DFT results

We ran DFT-r2SCAN on Ag16Ta15MoO48 (silver tantalum molybdenum oxide) (space group P1) and found that its E_f is -2.18 eV/atom.
When the ordered Mg0.75Zn0.25S(110) surface (space group P-43m) is calculated with DFT-r2SCAN, the surface energy is 0.64 J/m².
When TiMoAl6 (space group P4/mmm) is calculated with DFT-PBEsol, the average surface energy of the equilibrium crystal shape is 1.721 J/m², the degree of flatness of the equilibrium particle shape is 1, the elongation of the equilibrium crystal shape is 1.09, the sphericity of the Wulff shape is 0.93 and the E_f of a 5 nm nanoparticle is -0.144 eV/atom.
We ran r2SCAN+rVV10 on CuSbSe (space group Pnma) and found that its elastic shear modulus is 24 GPa and its Young's modulus E is 64 GPa.
We ran r2SCAN+rVV10 on CdHfCl6 (cadmium hafnium chloride) (space group P-31c) and found that its average volume per atom is 26.5 Å³/atom.
When MgV2O5 (space group Cmcm) is calculated with r2SCAN+rVV10, the E_f is -2.77 eV/atom.
We ran DFT-HSE06 on NaGdGeO4 (space group Pnma) and found that its computed band gap is 5.42 eV.
We ran DFT-r2SCAN on the Sc-Pd-Au compound ScPd3Au2 (space group Cmmm) and found that its elastic shear modulus is 57 GPa and its Young's modulus E is 152 GPa.
We ran DFT-r2SCAN on the Mn-Pt compound MnPt4 (space group I4/m) and found that its mass per unit volume is 18.35 g/cc, its E_hull (compound itself excluded from the hull) is 68 meV/atom, its cohesion energy is 5.54 eV/atom and its DOS at EF is 1.09 per eV per atom.
We ran DFT-r2SCAN on Sc4HfN5 (scandium hafnium nitride) (space group I4/m) and found that its average volume per atom is 11.4 Å³/atom.
Experimentally, AgGaTe2 (I-42d) has a volume of 29.51 Å³/atom (diffraction). We ran r2SCANh on AgGaTe2 (space group I-42d) and found that its average volume per atom is 30.6 Å³/atom.
When the (110) surface of NbGe (niobium germanide) (space group Pnma) is calculated with DFT-r2SCAN, the electron work function is 4.47 eV.
When AgBi5Nb4O18 (silver bismuth niobium oxide) (space group Cm) is calculated with DFT-HSE06, the computed band gap is 3.85 eV.
We ran DFT-r2SCAN on V2Al5Ge5 (vanadium aluminum germanide) (space group Cmcm) and found that its elastic shear modulus is 73 GPa and its Young's modulus E is 177 GPa.
We ran DFT-r2SCAN on the (20-21) surface of Th-Mn-Co compound ThMn2Co3 (space group P6/mmm) and found that its electron work function is 3.62 eV.
We ran DFT-r2SCAN on TiNbN2 (titanium niobium nitride) (space group P6_3/mmc) and found that its elastic shear modulus is 182 GPa and its Young's modulus E is 456 GPa.
We ran DFT-r2SCAN on CuMnHfS4 (copper manganese hafnium sulfide) (space group Imma) and found that its elastic shear modulus is 34 GPa and its Young's modulus E is 89 GPa.
When the (100) surface of HgBiSb (space group C2/m) is calculated with r2SCAN+rVV10, the electron work function is 4.16 eV.
We ran r2SCAN+rVV10 on ZnLi2SiS4 (space group I-42m) and found that its E_f is -1.15 eV/atom.
We ran DFT-r2SCAN on ErCoGa (space group Pnma) (remark: 4f moments left out) and found that its magnetic moment is 0.00 μB/atom.
We ran r2SCAN+rVV10 on ZrCu5 (space group F-43m) and found that its E_f is -0.14 eV/atom.
When SmCuCd (space group P-62m) is calculated with DFT-r2SCAN, the elongation of the equilibrium crystal shape is 1, the degree of flatness of the equilibrium particle shape is 1.047, the percentage of total facet area from the dominant form in the equilibrium morphology is 51 %, the average surface energy of the equilibrium crystal shape is 1.12 J/m² and the sphericity of the Wulff shape is 0.96.
When ZnAl10O16 (space group R3m) is calculated with DFT-r2SCAN, the average volume per atom is 9.3 Å³/atom.
We ran r2SCAN+rVV10 on Y2SnTe (yttrium tin telluride) (space group P4/mmm) and found that its E_f is -1.28 eV/atom.